With r2SCAN+rVV10, we obtain for rhombohedral zirconium(IV) sulfide (space group R-3m, #166) a cell volume per atom of 23.4 Å3/atom.

With PET-OMat-S (machine-learned potential), we obtain for monoclinic ordered Sn0.875Ge0.125 (space group Cm, #8) a cell volume per atom of 35.1 Å3/atom.

Calculations on orthorhombic MgCd3SeTeS2 (space group Amm2, #38) with HSE06 yield a cell volume per atom of 28.0 Å3/atom.

With PBEsol, we obtain for tetragonal YRuRhAs2 (space group I-4m2, #119) a cell volume per atom of 17.0 Å3/atom.

With PET-MAD-S 1.6 (machine-learned potential), we obtain for MgYZn2 (space group Fm-3m) a cell volume per atom of 19.7 Å3/atom.

Calculations on Be2SeTe (space group I-42d) with TM yield a cell volume per atom of 19.3 Å3/atom.

With PBEsol, we obtain for MnRu4Ga3 (space group R-3m) (remark: not the ground state) a cell volume per atom of 13.2 Å3/atom.

With LDA, we obtain for cubic HfHgCu4 (space group F-43m, #216) a cell volume per atom of 13.4 Å3/atom.

With r2SCAN+rVV10, we obtain for Ba2ZnCuP2 (space group P-6m2) a cell volume per atom of 23.6 Å3/atom.

With PBEsol, we obtain for rhombohedral SrAgZnGa (space group R3m, #160) a cell volume per atom of 23.1 Å3/atom.

Calculations on AlIn3PAs3 (space group Cm) with HSE06 yield a cell volume per atom of 21.1 Å3/atom.

With r2SCAN, we obtain for tetragonal ordered Mg0.4Zn0.6Te (space group I-4m2, #119) (uniaxial [110] strain of +1.5%) a cell volume per atom of 30.7 Å3/atom.

With rMS-RPBEl, we obtain for trigonal TaNb2Si3C6 (space group P3m1, #156) a cell volume per atom of 12.3 Å3/atom.

Calculations on Cu2TeI6 (space group R-3) with r2SCAN+D3(BJ) yield a cell volume per atom of 35.3 Å3/atom.

With PET-OMAD-S (machine-learned potential), we obtain for orthorhombic CdHg2STe2 (space group C222, #21) a cell volume per atom of 27.7 Å3/atom.

As measured, RhSn2 (I4/mcm) has a volume of 19.37 Å³/atom (diffraction). Calculations on tetragonal RhSn2 (space group I4/mcm, #140) with r2SCAN+D3(BJ) yield a cell volume per atom of 19.4 Å3/atom.

With HSEsol, we obtain for CrHfAs2 (space group P-3m1) (+1% biaxial strain in the (0001) plane) a cell volume per atom of 18.3 Å3/atom.

Calculations on BaSrCrTaO6 (space group F-43m) (at 8 GPa) with HSE06 (remark: not the ground state) yield a cell volume per atom of 12.1 Å3/atom.

With r2SCAN, we obtain for orthorhombic Cu2HgGeSe2Te2 (space group Fmm2, #42) a cell volume per atom of 25.9 Å3/atom.

With HSEsol+SOC, we obtain for orthorhombic Pb2ZnSSe2 (space group Imm2, #44) a cell volume per atom of 23.9 Å3/atom.

Calculations on tetragonal ScPt5Si (space group P4/mmm, #123) with PBEsol yield a cell volume per atom of 15.4 Å3/atom.

Calculations on monoclinic Pb4Cd2Se3STe2 (space group Cm, #8) with MACE-MPA-0 (machine-learned potential) yield a cell volume per atom of 29.1 Å3/atom.

With r2SCAN+SOC, we obtain for RhAl (space group P2/m) a cell volume per atom of 13.8 Å3/atom.

With r2SCAN, we obtain for tetragonal MgPt6Al (space group P4/mmm, #123) a cell volume per atom of 14.9 Å3/atom.